Computed values

magnesia (MgO), F_O, substituted fraction x = 1/16 by HSEsol (remark: doubtful: the moment doesn't fit the electron count, so bands are partly filled on this k-mesh) -> theoretical largest eigenvalue gap in the neighborhood of the Fermi level 5.367 eV, theoretical energy separation between the highest filled and lowest empty states 0.000 eV, net magnetic moment of the simulation cell (spin only) 0.750 μ_B, maximum local spin moment 0.017 μ_B [observed: undoped MgO (Fm-3m): band gap 7.8 eV (direct)]
CaFeCoP2 (space group I-4m2), (100) surface, 7.6 Å film by DFT-PBE (remark: doubtful) -> surface energy per unit area 1.54 J m⁻²
MgZnO2 (space group P3m1), (11-20) surface, 4.9 Å film by PET-MAD-S 1.6+D3(BJ) (machine-learned potential) -> surface energy per unit area 1.58 J m⁻²
galena (lead(II) sulfide) (space group Fm-3m), (001) face, 9.0 Å thick layer by AM05 -> VBM depth below vacuum 4.37 eV [observed: PbS (Fm-3m): ionisation energy 5 eV (photoemission threshold)]
HfSSe (space group P3m1), neutral Se-on-S antisite, 27-atom cell by PBE+D3(BJ) -> average outward displacement of the defect's nearest neighbors 0.024 Å, largest atomic shift in the host crystal 0.024 Å
hexagonal Rb3Sb (space group P63/mmc), Se substituting for Sb, 1 in 6 by AM05 (remark: doubtful) -> net magnetic moment of the simulation cell (spin only) 0.500 μ_B, maximum local spin moment 0.030 μ_B
YNi, (001) slab, about 11 Å thick, with chromium in place of the outermost nickel by DFT-r2SCAN -> net magnetic moment μ 0.54 μ_B/atom
ordered InSbTe0.5Se2.5, free-standing 2D crystal by DFT-r2SCAN (remark: doubtful: it includes the strain energy of another functional's geometry) -> enthalpy of formation -0.39 eV per atom
Ga5P2As3 (space group Imm2), (100) surface, 7.9 Å film by HSE06@PBE (remark: doubtful: the k-points may have missed a band edge, or a crossing of bands) -> theoretical band gap 1.77 eV [observed: bulk GaAs0.6P0.4 (alloy, F-43m): band gap 1.91 eV (300 K)]
BaPd2As2 (space group P2/m), V_Pd[0], 30 atoms per supercell, pure elements as reference by DFT-PBE (remark: doubtful: it includes the strain energy of another functional's geometry) -> ΔE_f 0.69 eV
TiNbGe2 (space group Cmmm) by DFT-r2SCAN -> lattice parameter a 3.648 Å, lattice parameter b 4.744 Å, lattice parameter c 7.583 Å
ordered Al0.75In0.25As (space group P-43m) by MACE-MPA-0 (machine-learned potential) -> maximum phonon frequency at Γ (simulation cell) 327.3 cm⁻¹
nickel disilicide (NiSi2) (space group Fm-3m), (110) face, 11.5 Å thick layer by PET-OMat-S (machine-learned potential) -> surface energy per unit area 1.10 J m⁻²
ordered In0.5Ga0.5Se0.5Te0.5 (space group P3m1), Sb_Te (next to 3 Ga), substituted fraction x = 1/8 by SevenNet-0+D3(BJ) (machine-learned potential) -> substitutional energy 0.72 eV
Mg2ZnSi3N6 (space group Cm) by PBE+D3(BJ) -> B_0 165 GPa
β-Ge3N4 (space group P63/m), neutral Ge vacancy, 28-atom cell by DFT-PBEsol -> average outward displacement of the defect's nearest neighbors 0.008 Å, largest atomic shift in the host crystal 0.260 Å